DFT results

ZrSnPt3Se10 (space group P3m1), +1.6% equibiaxial strain in (0001), other strain components zero; r²SCAN+rVV10+SOC; density of states within about 0.4 eV of the Fermi level 0.159 states/eV per atom
ZnSe (space group P63/mmc); DFT (r2SCAN); volume 19.0 Å³/atom; vs experiment: ZnSe (F-43m): volume 22.76 Å³/atom (diffraction)
Sc4AsTeSe3 (space group P-1), ordered, space group P-1, 44% unlike pairs; DFT (r2SCAN); density of states within about 0.4 eV of the Fermi level 0.356 states/eV per atom; energy relative to the Cm order -8.424 meV/atom
VPt3Se4Te4 (space group P3m1), ferromagnetic (0001) sheets with alternating magnetization; HSE06+D3(BJ); net moment 0.00 μB/atom
C6H10N2O4 (space group Ibam); TASK; calculated band gap 1.97 eV
AgHg2GaTe4 (space group I-42m), (001) biaxial strain, ε = -1.5%; hybrid DFT (HSE06); calculated band gap 0.55 eV
TaNb3Pt2Si4 (space group Cm); hybrid DFT (HSE06); density of states within about 0.2 eV of the Fermi level 0.261 states/eV per atom
TaMoFe4 (space group P-3m1), -1.2% biaxial strain in the (0001) plane; DFT (PBEsol) (remark: doubtful); lattice constant a 4.600 Å; lattice constant c 7.766 Å; density 11.67 g/cm³; mean distance to the nearest neighbour 2.419 Å; shortest distance from Mo to its first shell of neighbours 2.701 Å; longest distance from Mo to its first shell of neighbours 2.833 Å
LiSr2RuO6 (space group I4/m); hybrid DFT (HSE06); calculated band gap 0.00 eV
beta-NaFeO2-type MgSiN2; DD-RSH-CAM; calculated band gap 6.42 eV; vs experiment: band gap 5.6 eV (X-ray emission and absorption)
CdSb4Te7 (space group P-3m1); PET-OMat-S (machine-learned potential) (remark: doubtful: it includes the strain energy of another functional's geometry); energy of formation -0.16 eV/atom
W2FePt9 (space group P4/mmm); BLYP; density of states within about 0.4 eV of the Fermi level 1.056 states/eV per atom; spin polarisation near the Fermi level -34.08 %; largest spin moment on one atom 3.076 μB
Na2Ta2Se3S (space group P3m1), (0001) biaxial strain, ε = +1%; SevenNet-l3i5 (machine-learned potential); energy relative to the unstrained cell 2.095 meV/atom; mean in-plane stress, positive in tension 1.647 GPa
Mg3Al2SiO8 (space group Cm), (010) biaxial strain, ε = +0.5%; DFT (r2SCAN); longest distance from Mg to its first shell of neighbours 2.047 Å; strain normal to the (010) plane -0.372 %
NaLiCoS2 (space group Cm); DFT (r2SCAN); energy of formation -1.07 eV/atom
Ca2PdAu3Ga2 (space group P3m1); optB88-vdW (remark: doubtful: it includes the strain energy of another functional's geometry); energy of formation -0.69 eV/atom